LDA (VWN) gives MgHfPtZn (F-43m) (biaxially strained by +1.5% in the (001) plane, cell otherwise fixed) an electronic DOS in a window of about ±0.2 eV centered on the Fermi energy of 0.483 states/eV per atom and a mean magnitude of the group velocity on the Fermi surface of 4.365 10⁵ m/s. OFR2 gives Sc3Sb2 (R-3m) an electronic DOS in a window of about ±0.2 eV centered on the Fermi energy of 0.963 states/eV per atom. BEEF-vdW gives ZrAuAl (P6_3/mmc) (uniaxially strained by -1.5% along [11-20]) an electronic DOS in a window of about ±0.2 eV centered on the Fermi energy of 0.920 states/eV per atom, an E_strained − E_unstrained of 2.261 meV per atom and a uniaxial normal stress (compression negative) of -2.001 GPa. LDA gives Si7C (Amm2) ((010) in-plane biaxial strain of -2%) an electronic DOS in a window of about ±0.2 eV centered on the Fermi energy of 0.136 states/eV per atom. Experimentally, unstrained TiSi2 (Fddd) has a plasma energy of 4.2 eV (Drude fit to optical constants). PBEsol predicts that C54 titanium disilicide (Fddd) ((010) in-plane biaxial strain of +2%) has an electronic DOS in a window of about ±0.2 eV centered on the Fermi energy of 0.383 states/eV per atom, a ħω_p (directional average) of 5.005 eV, a directionally averaged resistivity–mean free path product of 12.45 10⁻¹⁶ Ω m², an E_strained − E_unstrained of 15.21 meV per atom and a ⟨σ∥⟩ (tension positive) of 8.364 GPa. LDA (VWN) gives La2OCl (R-3m) an electronic DOS in a window of about ±0.2 eV centered on the Fermi energy of 0.709 states/eV per atom and a mean magnitude of the group velocity on the Fermi surface of 3.928 10⁵ m/s. LDA predicts that Lu2RhNi3 (R-3m) has an electronic DOS in a window of about ±0.2 eV centered on the Fermi energy of 0.931 states/eV per atom. r2SCAN gives Ti3Mo3Sb2 (R32) an electronic DOS in a window of about ±0.2 eV centered on the Fermi energy of 0.536 states/eV per atom. HSE06 predicts that Cu3WAs2 (P-4m2) has an electronic DOS in a window of about ±0.2 eV centered on the Fermi energy of 0.191 states/eV per atom, a Hill shear modulus of 43.14 GPa, a modulus of elasticity (Hill average) of 117.0 GPa, a C11 of 186.3 GPa, a C12 of 100.8 GPa and a C13 of 98.84 GPa. LDA predicts that Ni2PdS4 (Cmmm) (at 3 GPa) has an electronic DOS in a window of about ±0.2 eV centered on the Fermi energy of 0.565 states/eV per atom. r2SCAN predicts that Pd4Se (P-42_1c) (biaxially strained by -3% in the (001) plane, cell otherwise fixed) has an electronic DOS in a window of about ±0.2 eV centered on the Fermi energy of 0.422 states/eV per atom, an E_strained − E_unstrained of 31.68 meV per atom and a ⟨σ∥⟩ (tension positive) of -11.64 GPa. r2SCAN gives LiB (lithium monoboride) (P6_3/mmc) an electronic DOS in a window of about ±0.2 eV centered on the Fermi energy of 0.147 states/eV per atom. PBEsol gives In2CoNiSb2 (R3m) ((10-10) in-plane biaxial strain of -0.5%) an electronic DOS in a window of about ±0.2 eV centered on the Fermi energy of 0.353 states/eV per atom, an E_strained − E_unstrained of 0.463 meV per atom and a ⟨σ∥⟩ (tension positive) of -0.794 GPa. r2SCAN gives HfZr3Zn4 (Im-3m) an electronic DOS in a window of about ±0.2 eV centered on the Fermi energy of 0.235 states/eV per atom. SCAN predicts that TaN (tantalum mononitride) (Pm-3m) (at the lattice parameters of WN) has an electronic DOS in a window of about ±0.2 eV centered on the Fermi energy of 0.641 states/eV per atom. PBEsol predicts that gray antimony (Sb) ((11-20) in-plane biaxial strain of -1%) (remark: doubtful: the k-mesh, or the interpolation on it, may be too coarse) has an electronic DOS in a window of about ±0.2 eV centered on the Fermi energy of 0.083 states/eV per atom. HISS predicts that Sr2Ir3Ag (R-3m) has an electronic DOS in a window of about ±0.2 eV centered on the Fermi energy of 0.706 states/eV per atom. optB88-vdW predicts that Y3RuZn2 (P4/mmm) has an electronic DOS in a window of about ±0.2 eV centered on the Fermi energy of 0.857 states/eV per atom. PBEsol gives ordered InAs0.25Sb0.75 (R3m) (at the lattice parameters of In4PSb3) an electronic DOS in a window of about ±0.2 eV centered on the Fermi energy of 0.044 states/eV per atom. PBEsol predicts that La2GaTe (P4/mmm) has an electronic DOS in a window of about ±0.2 eV centered on the Fermi energy of 0.786 states/eV per atom, a mean magnitude of the group velocity on the Fermi surface of 3.229 10⁵ m/s, a Hill shear modulus of 17.32 GPa, a modulus of elasticity (Hill average) of 47.16 GPa, a C11 of 78.55 GPa and a C12 of 77.12 GPa. rVV10 predicts that HfTa2S5Se (P3m1) has an electronic DOS in a window of about ±0.2 eV centered on the Fermi energy of 0.492 states/eV per atom, a Hill shear modulus of 27.93 GPa, a modulus of elasticity (Hill average) of 69.07 GPa, a C11 of 140.3 GPa, a C12 of 32.73 GPa and a C13 of 12.84 GPa. HSEsol gives Ti6GeSi2 (P-62m) an electronic DOS in a window of about ±0.2 eV centered on the Fermi energy of 0.421 states/eV per atom. LDA+SOC predicts that PdTe2 (P-3m1) (-1% uniaxial strain along [11-20]) has an electronic DOS in a window of about ±0.2 eV centered on the Fermi energy of 0.515 states/eV per atom and a mean magnitude of the group velocity on the Fermi surface of 5.887 10⁵ m/s. LDA predicts that CSi3 (P-4m2) has an electronic DOS in a window of about ±0.2 eV centered on the Fermi energy of 0.152 states/eV per atom and a mean magnitude of the group velocity on the Fermi surface of 4.079 10⁵ m/s. HSE06 gives NiCo2Ga3 (P4/mmm) an electronic DOS in a window of about ±0.2 eV centered on the Fermi energy of 0.174 states/eV per atom. rVV10 gives CaLaIn4 (Imm2) (uniaxially strained by -3% along [100], zero transverse strain) an electronic DOS in a window of about ±0.2 eV centered on the Fermi energy of 0.558 states/eV per atom. As measured, RhMn (tetragonal CuAu (L1_0) type, P4/mmm) has an ordered moment of 2.3 μB (for Mn, 77 K, neutron diffraction). HSE12s gives CsCl-type RhMn an electronic DOS in a window of about ±0.2 eV centered on the Fermi energy of 0.310 states/eV per atom, a spin polarisation near the Fermi level of -45.68 % and a largest atomic spin magnetic moment of 4.439 μB. MS2 predicts that Mg5Y3 (I4/mmm) (at the lattice parameters of Mg5Sc3) has an electronic DOS in a window of about ±0.2 eV centered on the Fermi energy of 0.694 states/eV per atom. HSE06 predicts that Sc3SnO (Pm-3m) has an electronic DOS in a window of about ±0.2 eV centered on the Fermi energy of 0.803 states/eV per atom. LDA gives TaCu2In (Fm-3m) (+3% biaxial strain in the (110) plane, other dimensions held) an electronic DOS in a window of about ±0.2 eV centered on the Fermi energy of 0.551 states/eV per atom and a mean magnitude of the group velocity on the Fermi surface of 3.203 10⁵ m/s. optB88-vdW gives SnN (P-62m) an electronic DOS in a window of about ±0.2 eV centered on the Fermi energy of 0.147 states/eV per atom. WC gives HfVGe2 (Imm2) an electronic DOS in a window of about ±0.2 eV centered on the Fermi energy of 0.897 states/eV per atom and a mean magnitude of the group velocity on the Fermi surface of 2.283 10⁵ m/s.